[HSEsol] half-Heusler ScPdSb (F-43m): computed E_gap = 0.50 eV; vs observed: band gap = 0.23 eV
[GGA-PBEsol] rhombohedral Si2 Ta1 Zr1 (R-3m), under biaxial strain of -1% in the (0001) plane: cell volume per atom = 17.6 Å3/atom
[r²SCAN] cubic Au1 Ge1 Pd2 (Fm-3m): average DOS within approximately ±0.2 eV of the Fermi level = 0.529 states/eV per atom, mean Fermi velocity ⟨vF⟩ = 6.978 10⁵ m/s
[r²SCAN] olivine-type CaMnGeO4: highest spin magnetic moment among all atomic sites = 4.560 μB
[GGA-PBEsol] orthorhombic As1 Au1 S1 (Pnma): average DOS within approximately ±0.4 eV of the Fermi level = 0.196 states/eV per atom
[GGA-PBEsol] cubic Cd1 Er1 Y1 Zn1 (F-43m): cell volume per atom = 23.6 Å3/atom
[r²SCAN] Hf8N5 (P-4m2): ΔHf = -1.56 eV per atom
[GGA-PBE] bronze-phase TiO2, +2% [010] uniaxial strain, lateral dimensions fixed: average nearest-neighbor distance = 1.878 angstrom, minimum first-shell coordination distance d_min of Ti = 1.781 angstrom, largest Ti–ligand distance in the first coordination shell = 2.160 angstrom
[PET-OMat-S (machine-learned potential)] rhombohedral Al1 Cu2 Ru1 (R-3m) (remark: without LO-TO splitting): highest-frequency Γ mode without LO–TO splitting = 335 cm^-1
[GGA-PBEsol] MgZrSb2 (R-3m), on the lattice of MgZrBi2: average DOS within approximately ±0.2 eV of the Fermi level = 0.371 states/eV per atom, mean Fermi velocity ⟨vF⟩ = 5.206 10⁵ m/s
[r²SCAN] hexagonal P1 Sn1 (P63/mmc), initial structure: wurtzite (remark: doubtful): average DOS within approximately ±0.2 eV of the Fermi level = 0.167 states/eV per atom
[GW (G0W0 from PBE)] ScAlN2 (P-6m2): computed lowest direct bandgap = 2.689 eV